Computed values

[HSE06] YCu3Sb2 (P-3m1): calculated E_g = 0.00 eV
[HSE06] W₄Si₃Ge (C2/m, #12) (remark: doubtful: it includes the strain energy of another functional's geometry): formation energy per atom = 0.16 eV per atom
[HSE06+D3(BJ)] Hf₂TiSSe₅ (Cm, #8): atomic volume = 22.2 Å³/atom
[r2SCAN+D3(BJ)] LiRhF4 (Cmmm) (remark: doubtful): hole effective mass (harmonic mean over directions) = 4.066 m0
[r2SCAN] SrPd2Pt2Ag (Imm2): ρ = 11.97 g/cm^3, mean NN distance = 2.839 Å, lattice constant a = 5.364 Å, lattice parameter b = 5.409 Å, unit-cell edge length c = 7.633 Å, average bond length from Pd to its 6 closest atoms = 2.699 Å
[LDA] In₄AlPAs₄ (Imm2, #44), at 4.5 GPa: calculated E_g = 0.32 eV
[r2SCAN+D3(BJ)] MoSTe (Cm, #8), -3% uniaxial strain along [010]: lattice constant a = 13.98 Å, lattice parameter b = 3.250 Å, unit-cell edge length c = 10.10 Å, ρ = 6.547 g/cm^3, mean NN distance = 2.499 Å, shortest Mo nearest-neighbour distance = 2.395 Å
[r2SCAN+SOC] LaYPtRh (Amm2, #38): DOS within ~0.2 eV of E_F = 0.501 states/eV per atom, average Fermi velocity = 4.849 10⁵ m/s
[r2SCAN] Sc3Ru2Au (Cmmm): atomic volume = 17.1 Å³/atom
[PBEsol+SOC] Y₂LuCrO (P4/mmm, #123), at 15 GPa: DOS within ~0.2 eV of E_F = 0.849 states/eV per atom, maximum local spin moment = 3.191 μB, largest magnitude of the atomic orbital moment μ_L = 0.052 μB
[PET-OMAD-S (machine-learned potential)] CaMgGe (P63mc): atomic volume = 22.7 Å³/atom
[HSE06] Cd₃Sn (Pm-3m, #221): elastic tensor component C44 = 3.19 GPa, ν (Hill average) = 0.440, longitudinal wave velocity of the polycrystalline aggregate = 2.678 km s⁻¹, aggregate shear-wave velocity V_S = 0.877 km s⁻¹, Debye temperature (elastic) = 103.3 K
[r2SCAN+D3(BJ)] TiAuCl₆ (P-1, #2), on the lattice of ZrAuCl6: maximum local spin moment = 0.403 μB
[r2SCAN] GaB5P6 (P31m) (remark: doubtful): n_avg (long-wavelength limit, mean over directions) = 3.034
[LDA] Ba₂AgCu (R3m, #160): lowest optical phonon frequency at Γ (imaginary shown as negative) = 47.87 1/cm
[PET-OMAD-S (machine-learned potential)] Na3As-type lithium phosphide: B_0 = 40 GPa; vs experimental value: bulk modulus = 30 GPa (hexagonal Na3As-type, powder, 300 K, XRD pressure-volume data)
[PBEsol] ScCoRhSi2 (I-4m2) (remark: without LO-TO splitting): highest Γ-point phonon frequency = 509 1/cm
[r2SCAN] Ga₂B₂As₂PSb (P2, #3): B-site bond length averaged over the 4 nearest neighbours = 2.184 Å
[WC] Na₂PbBr₄ (Cmmm, #65): calculated direct gap E_g,dir = 3.293 eV
[r2SCAN] ScAlN2 (R-3m), at 4 GPa: volumetric strain = -1.615 %
[PBEsol] LaHgSbO (P4/nmm, #129) (remark: without LO-TO splitting): highest Γ-point phonon frequency = 342 1/cm
[PBEsol] Zn₄SeTe₃ (P3m1, #156) (remark: doubtful): static dielectric constant = 11.1
[PBEsol+DMFT] VIrSb (F-43m, #216), at 2.5 GPa: largest long-lived d-shell local moment in the paramagnetic state = 0.975 μB, instantaneous d-shell moment (maximum over sites) = 2.110 μB, effective mass enhancement = 1.930
[SCAN+rVV10] Zr₄CdSiC₂ (P-6m2, #187), on the lattice of Zr4InSiC2: DOS within ~0.2 eV of E_F = 0.455 states/eV per atom